Simulation summary

Compound; Symmetry; System; Theory; Remark; Result; experimental value
WMo3S8; Pmm2; +2% biaxial strain in the (010) plane; PBE+D3(BJ); -; average volume per atom 17.9 Å³ per atom; -
AlCuNi; No. 156; -; MACE-MPA-0 (machine-learned potential); -; min. optical phonon freq. at Γ (imag. as negative) 107.0 cm⁻¹; -
monoclinic indium(II) selenide; -; -; r²SCAN+rVV10; -; min. optical phonon freq. at Γ (imag. as negative) 61.05 cm⁻¹; -
ReSSe; -; isolated sheet; MACE-MPA-0 (machine-learned potential); without LO-TO splitting; highest Γ-point phonon frequency 298 cm⁻¹; -
anatase-type tin(IV) oxide; No. 141; -3% uniaxial deformation along [110], cell otherwise fixed; PBEsol; without LO-TO splitting; highest Γ-point phonon frequency 774 cm⁻¹; unstrained SnO2 (P42/mnm): highest zone-centre phonon = 781 cm⁻¹ (Raman)
Pb2ZrSnO6; P4/mmm; -; WC; doubtful: it includes the strain energy of another functional's geometry; E_form -1.93 eV/atom; -
Ag6GeMoS8; No. 6; -; r²SCAN+rVV10; doubtful: it includes the strain energy of another functional's geometry; E_form -0.36 eV/atom; -
Ge2TiZr; No. 51; (001) biaxial strain, ε = -1%; PBE; -; average volume per atom 17.7 Å³ per atom; -
CrMoN2; No. 8; (100) plane strained biaxially by +2.4%, remaining dimensions unchanged; SevenNet-l3i5 (machine-learned potential); -; "total energy per atom referenced to zero strain 23.96 meV/atom; avg. in-plane stress (+ = tension) 16.32 GPa"; -
Al2GaNP2; No. 156; under 1.5 GPa pressure; r²SCAN0; -; computed VBM–CBM gap 1.13 eV; -
HfO8Si2Zr; No. 119; -; PBE0@PBE; -; computed VBM–CBM gap 7.58 eV; -
SeTe2Y4; No. 166; -; PBE; -; computed VBM–CBM gap 0.00 eV; -